Task: estimate the MS-PBEl result for rhombohedral Mo2V2C3 in R3m (at 16 GPa).
Answer: calculated band gap 0.00 eV

Task: estimate the DFT-r2SCAN result for monoclinic CrInTe4 in P2/m (-4.5% uniaxial strain along [010], other dimensions held).
Answer: N(E) within ~0.4 eV of EF 0.412 states/eV per atom and largest local magnetic moment (spin contribution) 2.678 μ_B

Task: estimate the PBEsol+D3(BJ) result for tetragonal NICl6 in P-421m (remark: doubtful).
Answer: hole eff. mass (directional harmonic avg.) 6.924 m_e

Q: What does r²SCAN-L give for La6O6SeS2 in P-31m?
A: The enthalpy of formation is -3.38 eV/atom.

Q: What does DFT-r2SCAN give for orthorhombic Sn (elemental tin) in Cmcm (remark: doubtful: the gap is so narrow that the bands may be crossed or inverted)?
A: The calculated Eg (direct) is 0.223 eV.
In experiments on Sn (Fd-3m), the band gap is 0 eV (at an unstated temperature).

Q: What does r²SCAN+rVV10 give for rhombohedral Cu2CrI6 in R3?
A: The enthalpy of formation is -0.58 eV/atom.

Q: What does EV93 give for rhombohedral HgIn4P4S in R3m?
A: The calculated band gap is 0.94 eV.

Task: estimate the DFT-HSE06 result for monoclinic KNaThCl6 in Cm (remark: doubtful: it includes the strain energy of another functional's geometry).
Answer: enthalpy of formation -2.18 eV/atom

Task: estimate the DFT-r2SCAN result for monoclinic ordered Au4AgIn0.5Ga0.5 in C2/m (C2/m order).
Answer: calculated band gap 0.00 eV

Q: What does DFT-r2SCAN give for FrKGaAgCl6 in F-43m (on the lattice of FrKScAgCl6)?
A: The median energy of optical excitations is 9.182 eV.

Q: What does SevenNet-0 (machine-learned potential) give for cubic Cr4N in Pm-3m?
A: The isotropic shear modulus μ (Hill approximation) is 72.39 GPa, the Hill-averaged Young's modulus is 203.2 GPa, the elastic stiffness constant C11 is 500.9 GPa, the elastic stiffness constant C12 is 275.4 GPa, the elastic stiffness constant C44 is 53.41 GPa and the νH is 0.403.

Q: What does AM05 give for Co3GeSi in Cmcm (-2.4% biaxial strain in the (001) plane, other dimensions held)?
A: The magnetic moment is 0.24 μB per atom.